Relaxed structures from a DFT study of interstitial Cu in InN (P63mc)

They can include metastable forms and reference structures, such as a clean host or a free molecule. Learned potentials proposed many of the starting structures, and made any amorphous part.

A periodic cell (CuIn36N36, charge +3), relaxed in DD-RSH-CAM with forces of up to 0.14 eV/Å left:
73
Lattice="10.6423 0 0 5.3212 9.2165 0 0 0 11.4437" pbc="T T T"
Cu 0.038 0.007 1.617
N 10.654 1.946 2.118
N 3.603 2.062 2.141
N 7.081 2.064 2.139
N 5.345 5.069 2.137
N 8.887 5.114 2.143
N 12.447 5.118 2.146
N 7.014 8.231 2.117
N 10.67 8.193 2.146
N 14.355 8.265 2.12
In 7.116 4.09 2.849
In 10.663 4.095 2.821
In 8.89 7.161 2.82
In 12.445 7.167 2.822
In 5.343 1.024 2.852
In 3.574 4.088 2.851
In 1.944 1.105 2.99
In 8.738 1.107 2.992
In 5.343 6.984 2.993
N 5.352 1.033 5.015
N 3.584 4.095 5.015
N 7.123 4.096 5.013
N 10.676 4.089 4.981
N 8.891 7.18 4.979
N 12.466 7.182 4.976
N 1.817 1.034 5.095
N 8.886 1.038 5.099
N 5.355 7.15 5.101
In 3.605 2.066 5.748
In 7.097 2.068 5.748
In 10.674 2.069 5.734
In 5.353 5.087 5.748
In 8.898 5.124 5.668
In 12.452 5.126 5.669
In 7.139 8.187 5.734
In 10.677 8.198 5.67
In 14.213 8.191 5.734
N 8.89 5.116 7.84
N 12.446 5.119 7.84
N 10.67 8.192 7.841
N 3.579 2.048 7.902
N 7.109 2.05 7.9
N 10.668 2.055 7.898
N 5.346 5.102 7.9
N 7.128 8.185 7.897
N 14.209 8.186 7.896
In 10.663 4.114 8.534
In 5.34 7.151 8.55
In 8.909 7.151 8.535
In 12.418 7.152 8.539
In 1.797 1.019 8.56
In 5.338 1.007 8.583
In 8.88 1.021 8.553
In 3.557 4.089 8.584
In 7.12 4.09 8.586
N 1.79 1.016 10.739
N 5.346 1.021 10.74
N 8.898 1.024 10.725
N 3.571 4.092 10.74
N 7.125 4.095 10.741
N 10.671 4.145 10.702
N 8.937 7.145 10.704
N 5.351 7.164 10.721
N 12.415 7.152 10.711
In 10.665 2.127 11.294
In 7.183 8.148 11.293
In 14.17 8.162 11.297
In 3.573 2.046 11.418
In 7.123 2.047 11.416
In 5.349 5.119 11.415
In 8.891 5.118 11.421
In 12.454 5.122 11.421
In 10.675 8.202 11.421
